Simulation summary

[r2SCAN] TlGaTe2 in I4/mcm: lowest zone-center optical phonon frequency (negative if imaginary) = 14.94 cm⁻¹
[PBE] rutile TiO₂, +0.75% biaxial strain in the (001) plane: lowest zone-center optical phonon frequency (negative if imaginary) = -119.6 cm⁻¹
[PBEsol] wurtzite AlN, -1.5% uniaxial strain along [11-20]: lowest zone-center optical phonon frequency (negative if imaginary) = 230.6 cm⁻¹, one-third of the trace of the high-frequency dielectric tensor = 4.554; vs expt.: unstrained AlN (P63mc): electronic permittivity = 4.6
[PET-OMat-S (machine-learned potential)] tetragonal Hf₂SiMoN₄ in No. 99: lowest zone-center optical phonon frequency (negative if imaginary) = -373.5 cm⁻¹
[PBEsol] chalcopyrite ZnGeP₂ in No. 122: lowest zone-center optical phonon frequency (negative if imaginary) = 92.67 cm⁻¹
[PBE+D3(BJ)] rhombohedral CdCl₂ in No. 166: lowest zone-center optical phonon frequency (negative if imaginary) = 127.3 cm⁻¹, one-third of the trace of the high-frequency dielectric tensor = 3.470, mean long-wavelength refractive index = 1.863, birefringence (n_e − n_o) = -0.164; vs expt.: refractive index = 1.85 (at 589 nm, middle principal value)
[PBE] rock-salt TaC in Fm-3m, -3% biaxial strain in the (001) plane: lowest zone-center optical phonon frequency (negative if imaginary) = 494.1 cm⁻¹
[GFN1-xTB (tight binding)] rhombohedral SbB₅N₆ in No. 155: lowest zone-center optical phonon frequency (negative if imaginary) = -636.1 cm⁻¹
[PET-OMat-S (machine-learned potential)] orthorhombic BaCdOSe in No. 63: lowest zone-center optical phonon frequency (negative if imaginary) = -82.26 cm⁻¹
[MACE-MPA-0 (machine-learned potential)] hexagonal Ca₃TiCAs₂ in No. 187: lowest zone-center optical phonon frequency (negative if imaginary) = -36.02 cm⁻¹
[PBEsol] rhombohedral ordered Cd₀.₇₅Zn₀.₂₅S₀.₇₅Se₀.₂₅ in No. 160: lowest zone-center optical phonon frequency (negative if imaginary) = 48.28 cm⁻¹
[r2SCAN+rVV10] InGaN2 in P3m1: lowest zone-center optical phonon frequency (negative if imaginary) = 108.1 cm⁻¹
[PET-MAD-S 1.6 (machine-learned potential)] trigonal Ga₃NP₂ in No. 156: lowest zone-center optical phonon frequency (negative if imaginary) = 77.10 cm⁻¹
[r2SCAN+rVV10] monoclinic HfSSe in No. 11, +0.8% uniaxial strain along [001]: lowest zone-center optical phonon frequency (negative if imaginary) = 58.51 cm⁻¹
[MACE-MPA-0 (machine-learned potential)] trigonal HfVTiN₃ in No. 156: lowest zone-center optical phonon frequency (negative if imaginary) = 107.5 cm⁻¹
[PBE] tetragonal GaPO₄ in No. 82: lowest zone-center optical phonon frequency (negative if imaginary) = 129.3 cm⁻¹, one-third of the trace of the high-frequency dielectric tensor = 2.442, mean long-wavelength refractive index = 1.563, birefringence (n_e − n_o) = 0.013; vs expt.: GaPO4 (P3121): electronic permittivity = 2.57 (optical); GaPO4 (quartz type, P3121): refractive index = 1.603 (at 589 nm)